Li3GdBr6 [C2], (10-1) surface by the study of adsorption in HSE06+D4 (starting from r2SCAN+rVV10's structures) => adsorption energy of CO by HSE06+D4 -0.438 eV
La₂MgRh₄Ge₃(112) [P4̄m2, tetragonal] by r2SCAN meta-GGA => work function 3.70 eV
Ni₂ZnSi₂(101̄0) [P3̄m1, trigonal], nonmagnetic calculation by r2SCAN meta-GGA => work function 4.56 eV
Sr₄Nb₃O₁₀ [I4/mmm, tetragonal] by r2SCAN+rVV10 => formation energy -3.14 eV/atom
Ba₂Ga₆O₁₁(011) [Pnnm, orthorhombic] by r2SCAN meta-GGA (remark: may be polar) => surface energy 1.41 J/m2
LaGaOSe₂ [Pca2₁, orthorhombic] by r2SCAN meta-GGA => density 5.76 g/cm³, energy above competing phases -12 meV/atom, cohesive energy 4.99 eV/atom
Hf₇Pd₁₆PtSn₈ [Fm3̄m, cubic] by r2SCAN meta-GGA => formation energy -0.67 eV/atom
BaAl₂O(BO₃)₂ [R32, rhombohedral] by HSE06 hybrid DFT => calculated band gap 6.41 eV [observed: optical gap 6.19 eV]
Zr5SiSb3 [P63/mcm] by r2SCAN+rVV10 => formation energy -0.93 eV/atom
Ta₇Cr [R3̄m, rhombohedral] by r2SCAN meta-GGA => volume 17.5 Å³/atom
K₃AuTe [Pnma, orthorhombic] by r2SCAN meta-GGA => volume 45.9 Å³/atom
LaMnGe2 [Cmcm] by r2SCAN meta-GGA => density 6.63 g/cm³, energy above competing phases 14 meV/atom, cohesive energy 4.41 eV/atom, states at Fermi level 0.37 per eV per atom
Lu2Cu2Sn [P4/mbm], (111) surface by r2SCAN meta-GGA => work function 3.66 eV
BaCuSn₂ [Cmcm, orthorhombic] by r2SCAN meta-GGA => density 6.64 g/cm³, energy above competing phases 25 meV/atom, cohesive energy 3.61 eV/atom, states at Fermi level 0.44 per eV per atom
Y₃NTe₃ [P2₁/c, monoclinic] by r2SCAN meta-GGA => shear modulus 23 GPa, Young's modulus 61 GPa
Hf₅Te₄ [I4/m, tetragonal] by r2SCAN+rVV10 => elongation of the equilibrium shape 1.63, flatness of the equilibrium shape 1, share of the equilibrium shape on its main form of face 63 %, mean surface energy of the equilibrium shape 0.92 J/m², formation energy of a 5 nm particle -0.557 eV per atom, sphericity of the equilibrium shape 0.87